{"compound": "Nb6VPt", "space_group": "I4/mmm", "system": "(100) surface, 11.4 Å film", "method": "optB88-vdW", "remark": "doubtful: it includes the strain energy of another functional's geometry", "surface energy [J/m2]": 2.4}
{"compound": "YSc₂Pd₄In", "space_group": "R3̄m", "system": "neutral Y-on-In antisite, 32-atom cell", "method": "MS-PBEl", "density of states within about 0.4 eV of the Fermi level [states/eV per atom]": 0.576}
{"compound": "LaYRu₂Pb₂Si₂", "space_group": "P1̄", "method": "r2SCAN", "mean distance from Y to its 14 nearest neighbours [Å]": 3.317}
{"compound": "Rh₇Al", "space_group": "Fm3̄m", "system": "neutral Rh vacancy defect (next to 2 Al and 10 Rh), 32-atom cell, Al-rich", "method": "r2SCAN", "formation energy [eV]": 1.7}
{"compound": "Ra2PdO3", "space_group": "Immm", "method": "HSE06", "computed widest gap near the Fermi level [eV]": 1.453, "computed gap between filled and empty levels [eV]": 1.453}
{"compound": "NiAs-type PtSn", "space_group": "P6₃/mmc", "system": "Fe dopant on a Pt site, 1 in 16", "method": "r2SCAN", "lattice constant a [Å]": 4.138, "lattice constant c [Å]": 5.458, "mean distance from the doped site to its 8 nearest neighbours [Å]": 2.715, "change in volume per atom [%]": -0.309}
{"compound": "CrFeCo₂", "space_group": "P4/mmm", "method": "PBEsol", "remark": "doubtful", "density of states within about 0.4 eV of the Fermi level [states/eV per atom]": 1.062, "spin polarisation near the Fermi level [%]": -31.10, "largest spin moment on one atom [μB]": 1.831}
{"compound": "HfZrTiNi₄As₃P", "space_group": "Pm", "method": "HSE06", "remark": "doubtful: it includes the strain energy of another functional's geometry", "formation energy [eV/atom]": -0.9}
{"compound": "BaBi₂O₄", "space_group": "R3̄m", "system": "nanosheet, 3 layers", "method": "rVV10", "mean electron effective mass [m_e]": 2.48}
{"compound": "BaS₃", "space_group": "Aea2", "system": "(100) surface plane, 13.7 Å film", "method": "HISS", "remark": "doubtful: it includes the strain energy of another functional's geometry", "surface energy [J/m2]": 0.3}
{"compound": "LaNiIn", "space_group": "P31m", "system": "Pd dopant on a Ni site (6-fold site), 1 in 9", "method": "r2SCAN", "density of states within about 0.4 eV of the Fermi level [states/eV per atom]": 0.687}
{"compound": "Ga₄NPAs₂", "space_group": "Amm2", "system": "neutral As vacancy defect, 32-atom cell, from the pure elements", "method": "SevenNet-0 (machine-learned potential)", "formation energy [eV]": 1.3}
{"compound": "LuSc₅IrO₁₂", "space_group": "P1", "method": "r2SCAN", "volume [Å³/atom]": 12}
{"compound": "Sc₃Ru₂Au", "space_group": "P4/mmm", "method": "r2SCAN", "computed band gap [eV]": 0.0}
{"compound": "NbMoN", "space_group": "P4/nmm", "method": "PET-OMat-S (machine-learned potential)", "formation energy [eV/atom]": -0.7}
{"compound": "InNiSb", "space_group": "F-43m", "system": "neutral Sb vacancy, 24-atom cell", "method": "HSE06", "density of states within about 0.4 eV of the Fermi level [states/eV per atom]": 0.328}
{"compound": "Ga₃AlNAs₃", "space_group": "Pmm2", "system": "Ti dopant on a Ga site (site 3 of 3), 1 in 12", "method": "r2SCAN", "net spin moment of the cell [μB]": 0.996, "largest spin moment on one atom [μB]": 0.620}
{"compound": "Y₆PSe₃S₂", "space_group": "C2/m", "system": "(010) surface plane, 11.8 Å film", "method": "PBEsol", "density of states within about 0.2 eV of the Fermi level [states/eV per atom]": 0.423}
{"compound": "ZrCuGa", "space_group": "P6̄m2", "system": "(112̄0) surface plane, 8.3 Å film", "method": "HISS", "remark": "doubtful: it includes the strain energy of another functional's geometry", "surface energy [J/m2]": 2.1}
{"compound": "RuRh2Pd", "space_group": "R-3m", "system": "(11-20) surface, 9.4 Å film", "method": "HSE06", "work function [eV]": 4.6}
{"compound": "scheelite-type LuPO₄", "lab value": "LuPO4 (I41/amd): volume 11.40 Å³/atom (diffraction)", "method": "SevenNet-0+D3(BJ) (machine-learned potential)", "volume [Å³/atom]": 10}
{"compound": "CN", "space_group": "Pnnm", "system": "Ga dopant on a N site, 1 in 24", "method": "TM", "remark": "doubtful: it includes the strain energy of another functional's geometry", "substitution energy [eV]": 5.7}
{"compound": "Chevrel-phase Mo₃S₄", "system": "B dopant on a S site (4-fold site), 1 in 16", "method": "LDA", "remark": "doubtful: it includes the strain energy of another functional's geometry", "substitution energy [eV]": 4.0}
{"compound": "WMo₂VSe₈", "space_group": "Pmm2", "system": "neutral W interstitial, 24-atom cell", "method": "MS-PBEl", "density of states within about 0.4 eV of the Fermi level [states/eV per atom]": 0.248, "spin polarisation near the Fermi level [%]": 41.26, "net spin moment of the cell [μB]": 4.013, "largest spin moment on one atom [μB]": 1.988}